Simulation summary

[HSE06 hybrid DFT] AlSb (F-43m), -1.5% uniaxial strain along [001]: calculated bandgap energy = 1.66 eV; vs experimental value: unstrained AlSb (sphalerite, F-43m): band gap 1.6 eV (298 K)
[GFN1-xTB (tight binding)] hcp Ti, +0.8% biaxial strain in the (0001) plane: lowest optical phonon frequency at Γ (imaginary shown as negative) = 153.7 cm⁻¹
[DFT (PBEsol)] TaMoN (P3m1, no. 156): elastic tensor component C13 = 256.6 GPa, elastic tensor component C33 = 448.1 GPa, elastic tensor component C44 = 102.2 GPa, polarization-averaged intraband plasma energy = 6.654 eV, intraband plasma frequency ω_p (E ∥ ab) = 6.360 eV, c-axis Drude plasma frequency = 7.205 eV
[DFT (PBEsol)] CsCl-type LiHg (Pm-3m, no. 221): E_f = -0.43 eV/atom; vs experimental value: formation enthalpy -20.8 kcal/mol
[PBEsol+D3] chalcopyrite-type LiPN2, at 5 GPa: electron effective mass = 0.43 m_e
[optB88-vdW] SbPS4 (I-4, no. 82): atomic volume = 25.0 Å^3/atom; vs experimental value: SbPS4 (P-1): volume 25.58 Å³/atom (293 K, diffraction)
[DFT (PBEsol)] TaCuNiAl (P4mm, no. 99): E_f = -0.28 eV/atom
[DFT (PBEsol)] Li2ZrN2 (P-3m1, no. 164): electron effective mass = 0.71 m_e
[PET-OMAD-S (machine-learned potential)] Au, at 3 GPa: atomic volume = 16.6 Å^3/atom; vs experimental value: Au (Fm-3m) at ambient pressure: volume 16.88 Å³/atom (293 K, diffraction)
[GLLB-SC] SrHgO2 (R-3m), +1.5% biaxial strain in the (0001) plane: calculated bandgap energy = 4.53 eV
[DFT (PBEsol)] Ga2AlN3 (I-4m2): electron effective mass = 0.21 m_e
[DFT (PBEsol)] NaCl, at 6 GPa: electron effective mass = 0.37 m_e